Computed values

Ge5S2Se2Te(0 1 0) surface in Cm, 7.8 Å film; HSE06 hybrid DFT; calculated band gap: 1.26 eV
CsSrBr3 in R-3; sX-LDA; calculated band gap: 5.14 eV
Co2Ge3, (010)-oriented slab, about 10 Å thick; DFT (PBEsol); calculated band gap: 0.00 eV
MoNi8(1 0 0) surface in I4/mmm, 11.2 Å film; DFT (PBEsol); calculated band gap: 0.00 eV
arsenopyrite-type FeAsSe(0 1 0) surface, 14.5 Å film; HSE06 hybrid DFT; calculated band gap: 0.36 eV [experimental value: bulk FeAsSe (arsenopyrite type, P21/c): band gap = 0.6 eV (ceramic, thermal gap, from data at 600-900 K, resistivity versus temperature)]
Al2S3 in I41md; OFR2; calculated band gap: 3.35 eV [experimental value: Al2S3 (α, P61): band gap = 4.1 eV (300 K)]
BaAsF in Cmcm, (001) surface, 4.3 Å film; optPBE-vdW; calculated band gap: 0.00 eV
Ta3NbC2N2 in P-6m2, (11-20) surface, 6.0 Å film; HSE03; calculated band gap: 0.00 eV
Sn3S3Se2Te in Cm, sheet, 1 layer; rVV10; calculated band gap: 0.00 eV
TaRhNiZn(1 0 0) surface in I-4m2, 3.9 Å film; HSE06 hybrid DFT; calculated band gap: 0.00 eV
TaRhCoZn(1 0 0) surface in I-4m2, 8.0 Å film; HSE12+SOC; calculated band gap: 0.00 eV
Nb8V2Mo in C2/m; r2SCAN+D3(BJ); calculated band gap: 0.00 eV
Al2MoO6 in P42/mnm; PBEsol+U; calculated band gap: 1.43 eV
WRh8 in I4/mmm; r2SCAN meta-GGA; calculated band gap: 0.00 eV
Nb4V2Mo3(11-20) surface in P-3m1, 9.0 Å film; vdW-DF-cx; calculated band gap: 0.00 eV
BaSr2PbO5 in P-42m; r2SCAN meta-GGA; calculated band gap: 0.76 eV
CdSiP2 chalcopyrite; DD-RSH-CAM; calculated band gap: 1.97 eV [experimental value: band gap = 2.2 eV]
SrO3 in Aea2; r2SCAN+D3(BJ); calculated band gap: 2.89 eV
Ni2Cu3Al3(10-10) surface in P-62m, 16.8 Å film; HSEsol; calculated band gap: 0.00 eV
BaNi2Ge in P63/mmc; BEEF-vdW; calculated band gap: 0.00 eV
ilmenite FeTiO3 in R-3; DFT (PBEsol); calculated band gap: 0.00 eV
YAgS2 in P-421m; DFT (PBEsol); calculated band gap: 1.22 eV
WTi2O6 in P-31m; r2SCAN meta-GGA; calculated band gap: 0.00 eV
Ti3Cu2Al4(1 1 0) surface in C2/m, 11.2 Å film; DFT-LDA; calculated band gap: 0.00 eV
Pd2ZnIn2, (100)-oriented slab, about 10 Å thick (on the ordered crystal's own axes), with Tl for the outermost In; DFT (PBEsol); calculated band gap: 0.00 eV
Mg4Sc5Rh(1 1 0) surface in P4/mmm, 9.2 Å film; HSE06 hybrid DFT; calculated band gap: 0.00 eV
Sc2TiZn3(1 0 1) surface in P4/mmm, 12.3 Å film; HSE06 hybrid DFT; calculated band gap: 0.00 eV
NiYb, (010)-oriented slab, about 10 Å thick, with Cu for the outermost Ni; r2SCAN meta-GGA (remark: 4f levels left out); calculated band gap: 0.00 eV
LiAgHgSiSe4 in Pc; HSE06 hybrid DFT; calculated band gap: 1.80 eV
MoReS3Se in P2/m, 2D sheet, 3 layers; r2SCAN+D3(BJ); calculated band gap: 0.00 eV
In4AlP5(1 0 0) surface in I-4m2, 6.1 Å film; HSEsol; calculated band gap: 1.09 eV [experimental value: Al0.2In0.8P (P63mc): band gap = 1.8 eV (nanostructure, 300 K, broad cathodoluminescence peak assigned to the shell)]
MgNi2In in P63/mmc, (10-10) surface, 7.4 Å film; HSE06 hybrid DFT; calculated band gap: 0.00 eV